{"compound": "YCuSe2", "space_group": "C2/m, No. 12", "method": "PET-OMAD-S (machine-learned potential)", "volume [Å³/atom]": 22.3}
{"compound": "MgPbSSe", "space_group": "P-6m2, No. 187", "system": "(0001)-plane biaxial strain: +1.6%", "method": "DFT-PBEsol", "calculated smallest direct gap [eV]": 0.715}
{"compound": "CeNi", "space_group": "Cmcm, No. 63", "system": "+1% axial strain in the [010] direction", "method": "PET-OMat-S (machine-learned potential)", "volume [Å³/atom]": 20.2}
{"compound": "RaO10", "space_group": "P4/mmm, No. 123", "method": "rev-vdW-DF2", "calculated band gap [eV]": 0.00}
{"compound": "Ru7Pt", "space_group": "P4/mmm, No. 123", "method": "WC", "formation energy [eV/atom]": 0.08}
{"compound": "MnGaGe", "space_group": "P4/nmm", "system": "-1% biaxial strain in the (001) plane", "method": "SevenNet-l3i5 (machine-learned potential)", "energy relative to the unstrained cell [meV/atom]": 1.401, "mean in-plane stress, positive in tension [GPa]": -1.507}
{"compound": "Mo2NbSnS8", "space_group": "Amm2", "system": "-0.8% uniaxial strain along [001]", "method": "HSE12", "calculated band gap [eV]": 0.00}
{"compound": "LiNbO3-type magnesium titanium trioxide", "system": "(0001)-plane biaxial strain: -1%", "method": "r2SCAN+rVV10", "volume [Å³/atom]": 10.0, "experimental value": "unstrained MgTiO3 (R-3): volume = 10.26 Å³/atom (diffraction)"}
{"compound": "C3H6MoN2O6", "space_group": "P21/m, No. 11", "method": "MS1", "remark": "doubtful: it includes the strain energy of another functional's geometry", "formation energy [eV/atom]": -0.56}
{"compound": "TiTa2Ge6", "space_group": "C222, No. 21", "system": "+2.4% axial strain in the [001] direction", "method": "revTPSS", "density of states within about 0.2 eV of the Fermi level [states/eV per atom]": 0.275}
{"compound": "Ca2BiSbO6", "space_group": "R-3", "method": "DFT-PBEsol", "median energy of the optical transitions [eV]": 6.506}
{"compound": "RhCo6", "space_group": "C2/m, No. 12", "system": "(001)-plane biaxial strain: +1%", "method": "DFT-PBEsol", "calculated band gap [eV]": 0.00}
{"compound": "HfTiS3Se", "space_group": "Pm, No. 6", "system": "(100)-plane biaxial strain: +1%", "method": "r2SCAN+D3(BJ)", "calculated smallest direct gap [eV]": 0.588}
{"compound": "Mg2MoO5", "space_group": "Cmcm, No. 63", "method": "DFT-r2SCAN", "volume [Å³/atom]": 11.8}
{"compound": "CoPt7", "space_group": "Fm-3m, No. 225", "system": "(001)-plane biaxial strain: -2%", "method": "MEAM (force field)", "volume [Å³/atom]": 14.5}
{"compound": "IrNiCuAl", "space_group": "P4mm, No. 99", "method": "DFT-PBEsol", "density [g/cm³]": 11.54, "mean distance to the nearest neighbour [Å]": 2.482, "lattice constant a [Å]": 2.920, "mean distance from the Ir site to its 14 nearest neighbours [Å]": 2.715}
{"compound": "MgPb2ZnS4", "space_group": "I-4, No. 82", "system": "pressurized to 1 GPa", "method": "DFT-PBEsol", "hole mass (harmonic mean over directions) [m_e]": 0.950}
{"compound": "β-manganese monoboride", "system": "(010)-plane biaxial strain: +0.75%", "method": "SevenNet-0 (machine-learned potential)", "volume [Å³/atom]": 8.4, "experimental value": "unstrained MnB (Pnma): volume = 8.58 Å³/atom (diffraction)"}
{"compound": "Sn2GeS3", "space_group": "C2/c", "method": "SevenNet-0 (machine-learned potential)", "volume [Å³/atom]": 24.7}
{"compound": "MnReIr8", "space_group": "P4/m, No. 83", "system": "parallel spins", "method": "WC", "largest spin moment on one atom [μB]": 2.383}
{"compound": "coesite (silicon(IV) oxide)", "system": "(010)-plane biaxial strain: +0.8%", "method": "GW (G0W0 from r2SCAN)", "calculated smallest direct gap [eV]": 9.057, "experimental value": "unstrained SiO2 (P42/mnm): optical gap = 8.75 eV (single crystal, 290 K, optical absorption threshold)"}
{"compound": "Gd3Se2F4", "space_group": "I4/mmm, No. 139", "method": "SevenNet-0 (machine-learned potential)", "elastic constant C44 [GPa]": 27.98, "Poisson's ratio (Hill average)": 0.265, "longitudinal speed of sound in a polycrystal [km/s]": 3.738, "transverse speed of sound in a polycrystal [km/s]": 2.114, "elastic Debye temperature [K]": 270.3}
{"compound": "Hf6C", "space_group": "P-31m, No. 162", "method": "DFT-HSE06", "calculated band gap [eV]": 0.00}
{"compound": "BeNa2GeO4", "space_group": "I-4, No. 82", "method": "DFT-PBEsol", "shear modulus (Hill average) [GPa]": 43.73, "Young's modulus (Hill average) [GPa]": 112.1, "elastic constant C11 [GPa]": 181.6, "elastic constant C12 [GPa]": 47.47, "elastic constant C13 [GPa]": 69.04}
{"compound": "CaCuFeP2", "space_group": "I-4m2, No. 119", "method": "DFT-HSE06", "remark": "not the ground state", "density of states within about 0.2 eV of the Fermi level [states/eV per atom]": 0.122, "spin polarisation near the Fermi level [%]": -3.96, "largest spin moment on one atom [μB]": 2.588}
{"compound": "SrGeF", "space_group": "R-3m", "method": "DSH", "calculated band gap [eV]": 1.21}
{"compound": "Y2SeH4", "space_group": "R-3m", "system": "on the lattice of La2SeH4", "method": "DFT-PBEsol", "mean distance to the nearest neighbour [Å]": 2.419, "mean distance from the Y site to its 7 nearest neighbours [Å]": 2.409}
{"compound": "RbKPb2As2", "space_group": "P3m1", "method": "DFT-PBEsol", "hole mass (harmonic mean over directions) [m_e]": 0.384, "shear modulus (Hill average) [GPa]": 13.18, "Young's modulus (Hill average) [GPa]": 33.17, "elastic constant C11 [GPa]": 45.56, "elastic constant C12 [GPa]": 16.25}
{"compound": "VCuTe2", "space_group": "P21/m", "system": "spins up-up-down-down", "method": "DFT-HSE06", "magnetic moment [μB/atom]": 0.00}
{"compound": "Ti2CoCuAl4", "space_group": "R-3m, No. 166", "method": "DFT-r2SCAN", "volume [Å³/atom]": 14.0}
{"compound": "ScZnGaO4", "space_group": "R3m, No. 160", "system": "(0001)-plane biaxial strain: +2.4%", "method": "DFT-r2SCAN", "energy relative to the unstrained cell [meV/atom]": 11.47, "mean in-plane stress, positive in tension [GPa]": 6.551}
{"compound": "Sc3Sb2Te", "space_group": "P63/mmc, No. 194", "system": "+2% [1-100] uniaxial strain, lateral dimensions fixed", "method": "DFT-r2SCAN", "density of states within about 0.4 eV of the Fermi level [states/eV per atom]": 0.430, "energy relative to the unstrained cell [meV/atom]": 3.406, "uniaxial stress, positive in tension [GPa]": 2.197}